Lattice constant c, by material and method

Yb2Sn (P63/mmc)
- lab: 7.063 Å (diffraction)
- calculated, r²SCAN: 6.976 Å

HfSiTe (P4/nmm)
- lab: 9.73 Å
- calculated, GGA-PBEsol: 9.473 Å
- calculated, r2SCAN+D3(BJ): 9.929 Å
- calculated, GGA-PBE: 10.33 Å
- calculated, PBE+D3(BJ): 9.36 Å

hexagonal LaH3O3 (P63/m)
- lab: 3.854 Å (X-ray diffraction)
- lab: 3.855 Å (hexagonal)
- lab: 3.858 Å (hexagonal, X-ray diffraction)
- lab: 3.86 Å (hexagonal)
- calculated, GGA-PBEsol: 3.786 Å
- calculated, GGA-PBE: 3.845 Å
- calculated, r²SCAN: 3.84 Å
- calculated, HSE: 3.831 Å

PtZnC4N4 (P42/mcm)
- lab: 13.455 Å (single crystal, 291 K, single-crystal X-ray diffraction)
- calculated, r²SCAN: 13.42 Å
- calculated, HSE: 13.28 Å